Simulation summary

[PBE0] O2 Ti1 (P3_221, trigonal), -0.8% (0001) biaxial strain: calculated VBM–CBM gap = 5.6 eV [observed: unstrained O2 Ti1 (phase not stated): band gap 3.0 eV (bulk)]
[DFT-PBEsol] TiRuIrAl (P4mm), -1% uniaxial strain along [110]: calculated VBM–CBM gap = 0.0 eV
[revPBE] CsCl-type AgCl: calculated VBM–CBM gap = 0.7 eV [observed: AgCl (Fm-3m): band gap 3.2 eV (indirect)]
[AM05] Pb1 Te2 Zn1 (I4/mcm, tetragonal), external pressure of 4 GPa (remark: doubtful: so small a gap may close between the k-points): calculated VBM–CBM gap = 0.0 eV
[DFT-PBE] Be4 Mn1 Zn1 (F-43m, cubic): calculated VBM–CBM gap = 0.0 eV
[DFT-PBEsol] TaSi2C2Sn (Imm2): calculated VBM–CBM gap = 0.0 eV
[DFT-PBE] PtPd2NiSi4 (Pm), -2.4% biaxial strain in the (001) plane, other dimensions held: calculated VBM–CBM gap = 0.0 eV
[B3PW91] Ga1 P1: calculated VBM–CBM gap = 2.7 eV [observed: band gap 2.25 eV (p-type)]
[DFT-PBE] monoclinic double perovskite Sr2NiTeO6: calculated VBM–CBM gap = 0.6 eV [observed: optical gap 3.97 eV (at room temperature, by diffuse reflectance, on a powder)]
[PBE+D4] Al1 Ga2 In1 O6 (R3, rhombohedral), under uniaxial strain of -4.5% in the [1-100] direction: calculated VBM–CBM gap = 2.3 eV
[DFT-PBEsol] Al2 La1 O6 Y1 (R32, rhombohedral), under uniaxial strain of +1.2% in the [0001] direction: calculated VBM–CBM gap = 4.6 eV
[revPBE] Te1 Zr1 (P-6m2, hexagonal), +1.5% biaxial (0001) strain at constant perpendicular cell length: calculated VBM–CBM gap = 0.0 eV
[DFT-HSE06] Ga1 Se1, freestanding sheet: calculated VBM–CBM gap = 2.7 eV
[DFT (LDA)] S5 Se1 Sn3 (P3m1, trigonal), -2.25% biaxial (0001) strain at constant perpendicular cell length: calculated VBM–CBM gap = 0.6 eV
[DFT-PBEsol] Li2 Nb2 O3 S3 (R3, rhombohedral): calculated VBM–CBM gap = 0.7 eV
[DFT (LDA)] LiSbSe2 (Cm), -3% biaxial strain in the (001) plane: calculated VBM–CBM gap = 0.0 eV
[r²SCANh] Al4 As2 P1 Sb1 (Amm2, orthorhombic): calculated VBM–CBM gap = 1.6 eV
[PBEsol+D3(BJ)] InGa6AlN8 (Cm), +3% uniaxial strain along [100], other dimensions held: calculated VBM–CBM gap = 1.3 eV
[DFT-PBEsol] Ta2Nb2CN3 (I4/mmm), at 10 GPa: calculated VBM–CBM gap = 0.0 eV
[HSE06@PBE] ZrSnO4 (P-3m1): calculated VBM–CBM gap = 3.6 eV
[DFT-PBEsol] N3 Nb2 Ta1 (P-3m1, trigonal), external pressure of 10 GPa: calculated VBM–CBM gap = 0.0 eV
[DFT-HSE06] Br3 Cl3 Cs2 V1 (R3m, rhombohedral), external pressure of 3 GPa: calculated VBM–CBM gap = 0.0 eV
[PBE+D3(BJ)] S7 Te1 W4 (Cm, monoclinic), +1.6% [100] uniaxial strain, lateral dimensions fixed: calculated VBM–CBM gap = 0.9 eV
[DFT-HSE06] zinc blende CdSe, keeping the HgSe lattice: calculated VBM–CBM gap = 1.1 eV [observed: unstrained CdSe (zincblende, F-43m): band gap 1.7 eV (300 K)]
[PBE0@PBE] F6 Pt1 Rb2 (P-3m1, trigonal): calculated VBM–CBM gap = 5.5 eV
[HSE06@PBE] vacancy-ordered double perovskite Cs2SnI6, -0.5% (110) biaxial strain: calculated VBM–CBM gap = 0.9 eV
[rev-vdW-DF2] Mo1 S2 Se2 Sn1 (P-6m2, hexagonal): calculated VBM–CBM gap = 0.0 eV
[DFT-PBE] Al1 As1 In2 P2 (P3m1, trigonal), +1.5% (0001) biaxial strain: calculated VBM–CBM gap = 0.7 eV
[DFT-PBEsol] cubic SrVO3 (Pm-3m, cubic), -1.2% (110) biaxial strain: calculated VBM–CBM gap = 0.0 eV
[DFT-r2SCAN] normal spinel Mg2SnO4: calculated VBM–CBM gap = 2.7 eV
[TASK] beta-GaS: calculated VBM–CBM gap = 2.5 eV [observed: band gap 2.5 eV]
[DFT-PBE] Ag1 Au1 In2 Ni2 (P-6m2, hexagonal): calculated VBM–CBM gap = 0.0 eV